DFT results

We ran r2SCAN meta-GGA on double perovskite Sr₂YBiO₆ (at 300 K) and found that its frequency below which heat is carried in 100 nm grains (50%) is 64 cm-1 and its frequency below which heat is carried in 100 nm grains (90%) is 191 cm-1.
We ran r2SCAN meta-GGA on Mg₂SiSe₄ (space group #62) and found that its strongest infrared line is 250 cm-1, its strongest infrared line's intensity is 375 km/mol, its total infrared intensity is 2621 km/mol and its highest polar longitudinal frequency is 471 cm-1.
When ScIn(BO₃)₂ (space group #148) (at 600 K) is calculated with r2SCAN meta-GGA, the lattice thermal conductivity (a) is 7.0 W/(m K), the lattice thermal conductivity (b) is 7.0 W/(m K) and the lattice thermal conductivity (c) is 5.8 W/(m K).
When holes in Ca3MgSe4 (space group P4/mmm) is calculated with r2SCAN + SOC, the highest power factor over relaxation time (300 K) is 5.5 ×10¹⁰ W/(m K² s), the highest power factor over relaxation time (600 K) is 13 ×10¹⁰ W/(m K² s) and the highest power factor over relaxation time (900 K) is 20 ×10¹⁰ W/(m K² s).
We ran r2SCAN meta-GGA on DyPS₄ (space group #142) (remark: without LO-TO splitting) and found that its highest zone-center phonon frequency is 602 cm-1.
We ran r2SCAN meta-GGA on K3Cu(CN)4 (space group R3c) and found that its rms displacement along one axis at 0 K (K) is 0.071 Å, its rms displacement along one axis at 0 K (Cu) is 0.056 Å, its rms displacement along one axis at 0 K (C) is 0.075 Å and its rms displacement along one axis at 0 K (N) is 0.086 Å.
When Cu₃TaTe₃S (space group #160) is calculated with r2SCAN+rVV10, the rms displacement at 298 K (Cu, c) is 0.121 Å, the rms displacement at 298 K (Cu, perpendicular to c) is 0.113 Å, the rms displacement at 298 K (Ta, c) is 0.087 Å, the rms displacement at 298 K (Ta, perpendicular to c) is 0.079 Å, the rms displacement at 298 K (Te, c) is 0.108 Å and the rms displacement at 298 K (Te, perpendicular to c) is 0.096 Å.
When chalcopyrite CuInS2 (space group I-42d) is calculated with r2SCAN meta-GGA, the specific heat at 300 K is 0.382 J/(g K).
We ran HSE06 + SOC on hole transport in P₂S₇ (space group #14) and found that its Seebeck coefficient at 900 K (doping 1e+18 per cm³) is 720 μV/K, its Seebeck coefficient at 900 K (doping 1e+19 per cm³) is 522 μV/K, its Seebeck coefficient at 900 K (doping 1e+20 per cm³) is 324 μV/K and its Seebeck coefficient at 900 K (doping 1e+21 per cm³) is 136 μV/K.
When Cs₂Au₂SnS₄ (space group #70) (at 300 K) is calculated with r2SCAN+rVV10, the lattice thermal conductivity (a) is 1.2 W/(m K), the lattice thermal conductivity (b) is 0.54 W/(m K) and the lattice thermal conductivity (c) is 0.43 W/(m K).
When Ta2Co2AlSb (space group I-42d) is calculated with r2SCAN meta-GGA, the vibrational free energy (50 K) is 39 meV/atom, the vibrational free energy (100 K) is 37 meV/atom, the vibrational free energy (200 K) is 23 meV/atom, the vibrational free energy (298 K) is -1 meV/atom, the vibrational free energy (600 K) is -117 meV/atom and the vibrational free energy (1000 K) is -328 meV/atom.
When holes in InGeO3 (space group C2/c) is calculated with r2SCAN + SOC, the Seebeck coefficient at 300 K (doping 1e+18 per cm³) is 639 μV/K, the Seebeck coefficient at 300 K (doping 1e+19 per cm³) is 441 μV/K, the Seebeck coefficient at 300 K (doping 1e+20 per cm³) is 252 μV/K and the Seebeck coefficient at 300 K (doping 1e+21 per cm³) is 110 μV/K.
We ran r2SCAN meta-GGA on MgV₂O₆ (space group #38) (remark: signs depend on the cell's orientation) and found that its piezoelectric stress coefficient (e15) is 0.02 C/m², its piezoelectric stress coefficient (e24) is -0.16 C/m², its piezoelectric stress coefficient (e31) is 0.09 C/m², its piezoelectric stress coefficient (e32) is -0.16 C/m² and its piezoelectric stress coefficient (e33) is 0.32 C/m².
When LaYO2(CN2) (space group P3m1) is calculated with r2SCAN meta-GGA (remark: signs depend on the cell's orientation), the Pockels coefficient (r22) is 0.93 pm/V, the Pockels coefficient (r51) is -0.85 pm/V, the Pockels coefficient (r13) is 0.40 pm/V and the Pockels coefficient (r33) is 0.08 pm/V.
When C₉H₆N₁₂S₄Zn₄ (space group #160) is calculated with r2SCAN+rVV10, the mean phonon frequency (Zn) is 179 cm-1, the mean phonon frequency (C) is 855 cm-1, the mean phonon frequency (N) is 698 cm-1, the mean phonon frequency (H) is 1663 cm-1 and the mean phonon frequency (S) is 242 cm-1.
When BaSi (space group #63) is calculated with r2SCAN meta-GGA, the root mean square Fermi speed is 0.36 ×10⁶ m/s, the states of both spins at Fermi level is 0.26 per eV per atom, the electron phonon coupling lambda is 0.16, the transport electron phonon coupling is 0.19, the phonon energy below which half of the transport coupling lies is 20 meV and the phonon energy below which half of the resistivity at 77 K lies is 11 meV.
We ran r2SCAN meta-GGA on TiFe6Ge6 (space group P6/mmm) and found that its rms displacement along one axis at 298 K (Ti) is 0.077 Å, its rms displacement along one axis at 298 K (Fe) is 0.063 Å and its rms displacement along one axis at 298 K (Ge) is 0.073 Å.
We ran r2SCAN+rVV10 on Y₂SeS₂ (space group #71) and found that its rms displacement along one axis at 298 K (Y) is 0.088 Å, its rms displacement along one axis at 298 K (Se) is 0.131 Å and its rms displacement along one axis at 298 K (S) is 0.092 Å.
When Gd₅Lu₃O₁₂ (space group #24) is calculated with r2SCAN and HSE06, the largest longitudinal e is 0.02 C/m², the largest longitudinal d is 0.2 pC/N, the largest shear d is 0.5 pC/N, the size of hydrostatic d is 0.0 pC/N, the largest longitudinal g is 1.2 mV m/N and the largest thickness coupling k2 is 0.0 %.
When KMgSb (space group #129) is calculated with HSE06 + SOC, the undoped conductivity over relaxation time (a, 900 K) is 0.00028 ×10¹⁸ per Ω m s and the undoped conductivity over relaxation time (c, 900 K) is 2.8e-05 ×10¹⁸ per Ω m s.
When Nb₂Te₃ (space group #12) is calculated with r2SCAN+rVV10, the mean on site force constant (Nb) is 162 N/m and the mean on site force constant (Te) is 141 N/m.
When Ca₁₂Be₁₇O₂₉ (space group #216) (at 600 K) is calculated with r2SCAN meta-GGA, the cubic forces at classical thermal displacements percent of harmonic is 21, the four phonon percent of heat carrying phonons scattering is 6 and the tunnelling percent of conductivity is 30.
When Cu₂MgTiS₄ (space group #121) is calculated with r2SCAN meta-GGA, the electron Frohlich coupling is 0.478, the electron polaron binding is 22 meV, the electron polaron mass is 0.93 m_e, the hole Frohlich coupling is 0.599, the hole polaron binding is 27 meV and the hole polaron mass is 1.9 m_e.
We ran r2SCAN + SOC on conduction electrons in Mg₂Al₂Te₂Se₃ (space group #164) and found that its Seebeck coefficient at 300 K (doping 1e+18 per cm³) is -498 μV/K, its Seebeck coefficient at 300 K (doping 1e+19 per cm³) is -304 μV/K, its Seebeck coefficient at 300 K (doping 1e+20 per cm³) is -138 μV/K and its Seebeck coefficient at 300 K (doping 1e+21 per cm³) is -36 μV/K.
When SiTe (space group #36) is calculated with r2SCAN+rVV10, the vibrational free energy (50 K) is 38 meV/atom, the vibrational free energy (100 K) is 32 meV/atom, the vibrational free energy (200 K) is 11 meV/atom, the vibrational free energy (298 K) is -20 meV/atom, the vibrational free energy (600 K) is -156 meV/atom and the vibrational free energy (1000 K) is -394 meV/atom.
When Ti2AlN (space group R3m) is calculated with r2SCAN meta-GGA, the vibrational free energy (50 K) is 64 meV/atom, the vibrational free energy (100 K) is 63 meV/atom, the vibrational free energy (200 K) is 56 meV/atom, the vibrational free energy (298 K) is 42 meV/atom, the vibrational free energy (600 K) is -40 meV/atom and the vibrational free energy (1000 K) is -204 meV/atom.
When KLiZnO₂ (space group #12) is calculated with r2SCAN meta-GGA, the vibrational free energy (50 K) is 57 meV/atom, the vibrational free energy (100 K) is 55 meV/atom, the vibrational free energy (200 K) is 44 meV/atom, the vibrational free energy (298 K) is 25 meV/atom, the vibrational free energy (600 K) is -72 meV/atom and the vibrational free energy (1000 K) is -256 meV/atom.
We ran r2SCAN + SOC on Sr₂CaBi₂ (space group #164) (remark: The undoped crystal's own electrons and holes change the coefficient by 10 μV/K or more up to 10¹⁸ per cm³ at 600 K and up to 10¹⁹ at 900 K, and the second set's often at heavier doping and lower temperature too. Those values hang on the gap, and on giving electrons and holes the same relaxation time. r2SCAN usually makes a gap too narrow. HSE06 gives these bands a gap of 0.32 eV) and found that its undoped Seebeck coefficient (a, 300 K) is -620 μV/K, its undoped Seebeck coefficient (a, 600 K) is -376 μV/K, its undoped Seebeck coefficient (a, 900 K) is -285 μV/K, its undoped Seebeck coefficient (c, 300 K) is 168 μV/K, its undoped Seebeck coefficient (c, 600 K) is 158 μV/K and its undoped Seebeck coefficient (c, 900 K) is 127 μV/K.
We ran r2SCAN meta-GGA on Zr2SnC MAX phase (space group P63/mmc) and found that its rms displacement along one axis at 298 K (Zr) is 0.058 Å, its rms displacement along one axis at 298 K (Sn) is 0.085 Å and its rms displacement along one axis at 298 K (C) is 0.067 Å.
Measurements on CoFeO(PO4) (Pnma) find a volume of 10.90 Å³/atom (diffraction). We ran r2SCAN+U on CoFeO(PO₄) (space group #62) and found that its volume is 11.0 Å³/atom.
We ran HSE06 + SOC on conduction electrons in CuCd₂GaTe₄ (space group #121) and found that its highest power factor over relaxation time (300 K) is 3.5 ×10¹⁰ W/(m K² s), its highest power factor over relaxation time (600 K) is 12 ×10¹⁰ W/(m K² s) and its highest power factor over relaxation time (900 K) is 24 ×10¹⁰ W/(m K² s).
We ran HSE06 hybrid DFT on In2AlN3 (space group Cmc21) and found that its electronic permittivity is 5.66, its refractive index is 2.38, its birefringence is 0.021, its reflectance below the gap is 0.166 and its electronic polarisability is 11.8 Å³ per formula unit.